First-principles data

Task: estimate the HSE06 result for Zr2PdMn3Al2 [P3m1] (+1.6% biaxial strain in the (10-10) plane).
Answer: total magnetic moment per atom 1.29 μ_B/atom

Task: estimate the HSE06 result for Mg2CdZnTe4 [I-42m] (-2% biaxial strain in the (001) plane).
Answer: computed band-gap energy 2.42 eV

Task: estimate the TASK result for tetragonal PuRh$_2$Si$_2$ [I4/mmm] (+2% biaxial strain in the (100) plane) (remark: not the ground state).
Answer: mean density of states in a window of roughly ±0.2 eV centred on E$_F$ 0.798 states/eV per atom, spin polarization P close to the Fermi level 56.22 % and maximum atom-resolved spin moment 5.339 Bohr magnetons

Task: estimate the HSE12s result for cubic Ag$_3$PO$_4$ [P-43m].
Answer: computed lowest direct bandgap 3.262 eV

Q: What does MS-B86bl give for trigonal InTe$_2$ [P-3m1] (remark: doubtful: it includes the strain energy of another functional's geometry)?
A: The formation energy is -0.13 eV per atom.

Q: What does r2SCAN0 give for rhombohedral In$_6$GaSb$_7$ [R3]?
A: The computed band-gap energy is 1.11 eV.

Q: What does PBEsol give for rhombohedral KLiNb$_2$S$_6$ [R3] (remark: doubtful)?
A: The one-third of the trace of the high-frequency dielectric tensor is 8.155 and the n$_{avg}$ (long-wavelength limit, mean over directions) is 2.856.

Q: What does HSE06 give for Ni4SnSb [P4mm] (+3% shear strain between [001] and [110])?
A: The computed band-gap energy is 0.00 eV.

Q: What does HSEsol give for trigonal Sr$_2$CdZnO$_2$Te$_2$ [P3m1]?
A: The m$_e$* is 0.23 m_0.

Q: What does r2SCAN give for BaP2SrZn [#36]?
A: The formation energy is -1.11 eV per atom.

Task: estimate the r2SCAN result for rhombohedral VMn$_3$Se$_6$ [R-3].
Answer: formation energy -0.82 eV per atom

As measured, unstrained ZrSe2 (P-3m1) has a smallest direct gap of 1.61 eV.
Q: What does HSE06+D3(BJ) give for rhombohedral ZrSe$_2$ [R-3m] (on the lattice of SnSe2)?
A: The computed lowest direct bandgap is 1.908 eV.

Task: estimate the HSE06 result for trigonal Sr$_2$NiPtO$_6$ [P-3m1] (on the lattice of Ba2NiPtO6).
Answer: computed lowest direct bandgap 2.552 eV and harmonic average of the effective mass of holes over crystal directions 1.943 m_0

Measurements on Cu2GeS4Zn (I-42m) find a Debye temperature of 340 K (polycrystal, from elastic constants, from ultrasonic pulse-echo speeds of sound).
Q: What does HSE12s give for kesterite-type Cu2GeS4Zn?
A: The Θ$_D$ (elastic) is 354.8 K.

Task: estimate the r2SCAN result for tetragonal Mg$_6$RuS$_6$O$_2$ [I4/mmm].
Answer: m$_e$* 2.12 m_0

Task: estimate the HSE06 result for Cd2Zn3S2Te3 [R3m] (+2% biaxial strain in the (0001) plane).
Answer: a 4.348 Å, c-axis lattice parameter 51.82 Å, density ρ 5.096 g cm⁻³, mean nearest-neighbour (NN) spacing 2.574 Å, smallest first-neighbour distance of tellurium 2.640 Å and distance from Te to its farthest first-shell neighbor 2.812 Å